Calculated properties

Formula	Space group	System	Method	Remark	Result	experimental value
Ga₃AlAs₃Sb	#160	-	PBEsol	-	bulk elastic modulus 64 GPa	-
AcScTeO₆	#149	-1% uniaxial strain along [0001]	PBEsol+D3(BJ)	-	calculated lowest direct band-gap energy E_dir 2.968 eV	-
ScGaO₃	#148	-	r2SCAN	-	lowest optical-branch frequency at the BZ center (negative for an imaginary mode) 173.8 cm-1; average κ_L at 300 K 10.78 W m⁻¹ K⁻¹; phonon thermal conductivity κ_ph in the plane normal to c at 300 K 10.76 W m⁻¹ K⁻¹; c-axis phonon thermal conductivity κ_ph at T = 300 K 10.81 W m⁻¹ K⁻¹; average lattice thermal conductivity of the isotopically pure crystal at 300 K 10.81 W m⁻¹ K⁻¹	-
GeS2	P3121	+0.75% biaxial strain in the (0001) plane	optB88-vdW	-	lowest optical-branch frequency at the BZ center (negative for an imaginary mode) 51.79 cm-1	-
Pb₂SrS₃	#164	-	LDA	-	directional harmonic mean hole mass ⟨1/m_h*⟩⁻¹ 0.243 m_e	-
SrAu₂	#227	-	optB86b-vdW	-	average volume per atom 22.8 A^3/atom	SrAu2 (Imma): volume 24.15 Å³/atom (diffraction)
O1-NiO2	P-3m1	-1.6% uniaxial strain along [1-100]	rVV10	doubtful: it relaxed to a cell whose proportions differ from the given one's by over 8%	calculated lowest direct band-gap energy E_dir 0.823 eV	-
3R-niobium(IV) selenide	#160	-1.5% uniaxial strain along [11-20], other dimensions held	r2SCAN+D3(BJ)	-	D(E) averaged from about 0.2 eV below to about 0.2 eV above E_F 0.890 states/eV per atom; average electron speed at the Fermi level 2.420 10⁵ m/s; energy relative to the unstrained structure 2.417 meV atom⁻¹; uniaxial normal stress (compression negative) -2.445 GPa	-
FeCuC₅N₆O	#107	-2.4% biaxial strain in the (001) plane	PBEsol+U	-	largest single-site spin moment (m_max) 0.719 Bohr magnetons	-
Mg₂GeSiP₄	#82	on the lattice of Mg2SnSiP4	HSE06	-	avg. NN distance r_NN 2.378 Å; average Ge-site bond length (4 nearest neighbors) 2.378 Å	-
SrMgSb	#139	-	r2SCAN	-	enthalpy of formation -0.88 eV atom⁻¹	-
Sn₂Si₃	#44	on the lattice of Ge2Si3	r2SCAN	-	D(E) averaged from about 0.2 eV below to about 0.2 eV above E_F 0.076 states/eV per atom	-
Sr₂AuAl	#160	-	r2SCAN	-	lowest optical-branch frequency at the BZ center (negative for an imaginary mode) 72.40 cm-1	-
Zr₂Zn₂GaAl	#187	-	PET-OMAD-S (machine-learned potential)	-	bulk elastic modulus 110 GPa	-
Be₂SeTe	#122	+0.75% biaxial strain in the (100) plane	PBEsol	-	calculated lowest direct band-gap energy E_dir 2.111 eV	-
Cs₅HBr₂F₂	#12	-	r2SCAN	-	density 3.990 g/cm3; avg. NN distance r_NN 3.157 Å; cell length a 15.45 Å; b 4.607 Å; c 11.54 Å; angle β between the conventional lattice vectors a and c 118.9 deg	-
ZrRuRhGa	#216	-	MS0	-	average volume per atom 15.2 A^3/atom	-
EuLa₂O₄I	#123	-	PBEsol	-	average volume per atom 19.6 A^3/atom	-
MgSnS2	P3m1	-	PBEsol on HSE06 bands + SOC	-	directionally averaged electron mobility at 300 K 26.38 cm²/Vs; electron mobility perpendicular to the c axis at 300 K 28.99 cm²/Vs; c-axis component of the electron mobility tensor at 300 K 21.16 cm²/Vs; 300 K hole mobility μ_p, avg. over crystal directions 17.14 cm²/Vs; mobility of holes parallel to the basal plane at T = 300 K 9.846 cm²/Vs; hole mobility parallel to c at T = 300 K 31.72 cm²/Vs	-
AgPF₆ (silver(I) hexafluorophosphate)	#225	-	PBEsol	-	average volume per atom 16.7 A^3/atom	-
AuVS2	R-3m	-	SevenNet-l3i5 (machine-learned potential)	-	bulk elastic modulus 76 GPa	-
H₅NCl₂	#44	-	mTASK	doubtful	directional harmonic mean hole mass ⟨1/m_h*⟩⁻¹ 2.221 m_e	-
BaCaW₂O₈	#82	-	PBEsol	-	arithmetic mean of the Voigt and Reuss shear moduli 26.25 GPa; modulus of elasticity (Hill average) 69.99 GPa; maximum zone-centre vibrational frequency of the computational cell 916.7 cm-1; BaWO₄–CaWO₄ mixing energy (I41/a endmembers as reference) 31.59 meV atom⁻¹; Poisson's ratio (Voigt–Reuss–Hill average) 0.333; isotropic aggregate V_P 4.066 km s⁻¹	-
Sr₂CaInN₃	#123	-	PBEsol	-	average volume per atom 18.8 A^3/atom	-